{"compound": "cubic TiC", "space_group": "Fm-3m", "system": "on the lattice of HfC", "method": "PBE", "remark": "without LO-TO splitting", "maximum zone-center phonon frequency (no LO-TO splitting) [cm^-1]": 311}
{"compound": "NaTl-type LiCd", "space_group": "Fd-3m", "method": "PBEsol", "remark": "without LO-TO splitting", "maximum zone-center phonon frequency (no LO-TO splitting) [cm^-1]": 339}
{"compound": "orthorhombic Pb3Si5", "space_group": "Amm2", "method": "LDA", "remark": "without LO-TO splitting", "maximum zone-center phonon frequency (no LO-TO splitting) [cm^-1]": 443}
{"compound": "SrPbZr2O6", "space_group": "Pmm2", "method": "SevenNet-0 (machine-learned potential)", "remark": "without LO-TO splitting", "maximum zone-center phonon frequency (no LO-TO splitting) [cm^-1]": 768}
{"compound": "trigonal Se", "space_group": "P3221", "method": "PBEsol+D3", "remark": "without LO-TO splitting", "maximum zone-center phonon frequency (no LO-TO splitting) [cm^-1]": 200, "experimental value": "highest zone-centre phonon 237 cm⁻¹ (Raman-active A1 mode)"}
{"compound": "NiSbTe4", "space_group": "P2/m", "method": "PBE+D3(BJ)", "remark": "without LO-TO splitting", "maximum zone-center phonon frequency (no LO-TO splitting) [cm^-1]": 186}
{"compound": "Cd3SSeTe", "space_group": "P3m1", "method": "PET-MAD-S 1.6 (machine-learned potential)", "remark": "without LO-TO splitting", "maximum zone-center phonon frequency (no LO-TO splitting) [cm^-1]": 264}
{"compound": "tetragonal TaP", "space_group": "I4_1md", "system": "+3.38% shear strain between [100] and [001]", "method": "PBEsol", "remark": "without LO-TO splitting", "maximum zone-center phonon frequency (no LO-TO splitting) [cm^-1]": 413, "experimental value": "unstrained TaP (I41md): highest zone-centre phonon 411 cm⁻¹ (single crystal, Raman at room temperature)"}
{"compound": "InGa2Al2N5", "space_group": "R3m", "method": "PBEsol", "remark": "without LO-TO splitting", "maximum zone-center phonon frequency (no LO-TO splitting) [cm^-1]": 804}
{"compound": "rock-salt KBr", "space_group": "Fm-3m", "method": "PBE", "remark": "without LO-TO splitting", "maximum zone-center phonon frequency (no LO-TO splitting) [cm^-1]": 100, "experimental value": "KBr (Fm-3m): highest zone-centre phonon 115 cm⁻¹ (film, far-infrared transmission)"}
{"compound": "RbSnBr3", "space_group": "Pm-3m", "system": "+1% biaxial strain in the (111) plane, other dimensions held", "method": "PBE", "remark": "without LO-TO splitting", "maximum zone-center phonon frequency (no LO-TO splitting) [cm^-1]": 42}
{"compound": "rock salt TlCl", "space_group": "Fm-3m", "method": "PBEsol", "remark": "without LO-TO splitting", "maximum zone-center phonon frequency (no LO-TO splitting) [cm^-1]": 77, "experimental value": "TlCl (CsCl type, Pm-3m): zone-centre TO phonon 7.5 meV, or 60.5 cm⁻¹ (4 K)"}
{"compound": "tetragonal Ba3HfPb2O9", "space_group": "P4/mmm", "method": "MACE-MPA-0 (machine-learned potential)", "remark": "without LO-TO splitting", "maximum zone-center phonon frequency (no LO-TO splitting) [cm^-1]": 651}
{"compound": "In2PAs", "space_group": "Pca21", "method": "PET-MAD-S 1.6 (machine-learned potential)", "remark": "without LO-TO splitting", "maximum zone-center phonon frequency (no LO-TO splitting) [cm^-1]": 313}
{"compound": "W4GaSe8", "space_group": "F-43m", "method": "SevenNet-l3i5 (machine-learned potential)", "remark": "without LO-TO splitting", "maximum zone-center phonon frequency (no LO-TO splitting) [cm^-1]": 281}
{"compound": "trigonal ordered Cd0.5Zn0.5S", "space_group": "P3m1", "method": "PBEsol+D3", "remark": "without LO-TO splitting", "maximum zone-center phonon frequency (no LO-TO splitting) [cm^-1]": 340}